Computed values

Calculations on Sn3N4 (space group I-43d) with GLLB-SC yield a calculated minimum direct energy gap of 0.981 eV. As measured, Sn3N4 (γ, spinel, Fd-3m) has a band gap of 1.6 eV (direct, approximate).
With HSE, we obtain for a freestanding sheet of gallium telluride (GaTe) a calculated minimum direct energy gap of 2.386 eV.
With GGA-PBE, we obtain for Al2Ga4P5As (space group Cm) (ε_biax = +2% in the (001) plane, all other strains zero) a calculated minimum direct energy gap of 1.224 eV.
Calculations on cubic barium zirconate (-1.5% isotropic strain within the (001) plane) with PBE0 yield a calculated minimum direct energy gap of 5.695 eV. Measurements on unstrained BaZrO3 (cubic perovskite, Pm-3m) find a smallest direct gap of 4.89 eV (UV-visible transmittance).
Calculations on CdZnSSe (space group P3m1) (at 6 GPa) with GW (G0W0@PBE) yield a calculated minimum direct energy gap of 1.728 eV. Measurements on Cd0.5Zn0.5S0.5Se0.5 (wurtzite, P63mc) find a band gap of 2.45 eV (film, 300 K, optical transmission).
Calculations on Si (space group I-43m) (at 1 GPa) with GGA-PBE yield a calculated minimum direct energy gap of 1.441 eV. Experimentally, Si (Fd-3m) at ambient pressure has a smallest direct gap of 3.4 eV (300 K).
With PBE0@PBE, we obtain for BeLiAs (space group P4/nmm) (+2% [100] uniaxial strain) a calculated minimum direct energy gap of 2.451 eV.
With DFT-LDA, we obtain for CaSn2O3 (space group P4/nmm) a calculated minimum direct energy gap of 1.486 eV.
With GGA-PBEsol, we obtain for a freestanding sheet of lead(II) oxide (PbO) (-3% in-plane uniaxial strain perpendicular to the shortest lattice vector) a calculated minimum direct energy gap of 2.666 eV.
With GW (G0W0@PBE), we obtain for silver selenide (Ag2Se) (space group Pn-3m) a calculated minimum direct energy gap of 2.686 eV. Experiment gives Ag2Se (P212121) a band gap of 0.15 eV.
With PBE0@PBE, we obtain for NaLaHfSnO6 (space group I-4) (+1.6% uniaxial strain along [110], other dimensions held) a calculated minimum direct energy gap of 6.745 eV.
Calculations on MgGe2TeO6 (space group Fm-3m) with r²SCAN yield a calculated minimum direct energy gap of 2.489 eV.